Simulation summary

A film with its surfaces parallel to the (110) planes of GaSb (roughly 11 Å in thickness, outermost Sb sites occupied by Bi) was studied in HSE06@PBE, where its theoretical smallest direct gap equals 0.977 eV.

Within PBEsol, a (11$\bar{2}$0)-oriented CSi$_3$ surface [P3m1] (t$_{film}$ = 5.1 Å) is found to have a density of states within about 0.2 eV of the Fermi level of 0.441 states/eV per atom.

Within PBE, ordered Sn$_{0.25}$Si$_{0.75}$O$_2$ [C2/m] is found to have a mean distance from Si to its 6 nearest neighbours of 1.821 Å.

Within WC, HfSnS4 [I41/a] (remark: doubtful: it includes the strain energy of another functional's geometry) is found to have a formation energy of -1.0 eV/atom.

Within r2SCAN, a (0 0 1)-oriented rock-salt NaBr surface (t$_{film}$ = 15.1 Å) is found to have an ionization potential of 6.7 eV.

rock-salt ScN was studied in LAK, where its volume equals 12 Å³/atom. Measurements on ScN (Fm-3m) find a volume of 11.39 Å³/atom (diffraction).

Within rSCAN, a (0001)-oriented CrSi2-type TaGe$_2$ surface (t$_{film}$ = 13.6 Å) is found to have a work function of 4.5 eV.

Co2Ni2Al3In [I4mm] was studied in RPBE (remark: doubtful: it includes the strain energy of another functional's geometry), where its formation energy equals -0.4 eV/atom.

Within rev-vdW-DF2, a sheet of PbSnBr4 [C2/m] (2 layers) is found to have an electron affinity of 4.5 eV.

Within r2SCAN+D3(BJ), ordered Sc$_{0.5}$In$_{0.5}$N [R$\bar{3}$m] is found to have a bulk modulus of 205 GPa.

A neutral vacant Si site (site 2 of 3) in ordered Ge$_{0.25}$Si$_{0.75}$O$_2$ [Pmmm] (pure-element reservoirs, 36-atom supercell) was studied in PW91 (remark: doubtful: it includes the strain energy of another functional's geometry), where its formation energy equals 13.5 eV.

Hf$_4$CN$_3$ [Pm$\bar{3}$m] was studied in LDA, where its formation energy equals -2.0 eV/atom.